Simulation summary

When Zn₂SnCdTe₄ [I-4, tetragonal] (under biaxial strain of +0.75% in the (001) plane) is calculated with DFT-HSE06, the calculated min. direct gap is 1.899 eV, the strain energy is 0.371 meV/atom and the average in-plane normal stress (+ tensile, − compressive) is 0.264 GPa.
When C₆H₁₀F₆N₂Si [P2/c, monoclinic] (pressure: 4 GPa) is calculated with r2SCAN+rVV10, the calculated min. direct gap is 4.361 eV.
When Ga₃NAs₂ [I-4m2, tetragonal] ((001) plane strained biaxially by +1.6%, remaining dimensions unchanged) is calculated with DFT-HSE06, the calculated min. direct gap is 0.257 eV.
When Mg₂Pb₃S₅ [I4/mmm, tetragonal] (fixed Pb₃Cd₂S₅ cell) is calculated with HISS+SOC, the calculated min. direct gap is 0.856 eV.
When Sc₂MgSe₂S₂ [C2, monoclinic] is calculated with mTASK, the calculated min. direct gap is 3.635 eV.
When MoLaN₃ [Ama2, orthorhombic] (fixed YMoN₃ cell) is calculated with evGW0@r2SCAN, the calculated min. direct gap is 2.442 eV and the median optical transition energy is 6.362 eV.
We ran DD-RSH-CAM on C₇H₇BrN₂S [P-1, triclinic] (pressure: 3 GPa) and found that its calculated min. direct gap is 5.456 eV.
We ran M08-SO on In₆S₇ [P2₁/m, monoclinic] (under biaxial strain of +1.5% in the (001) plane) (remark: doubtful: the step to a band edge, which was taken from another method's bands, may not hold here) and found that its calculated min. direct gap is 2.775 eV. When unstrained In6S7 (P21/m) is measured, the band gap is 0.64 eV (single crystal, electrical conductivity and Hall coefficient against temperature).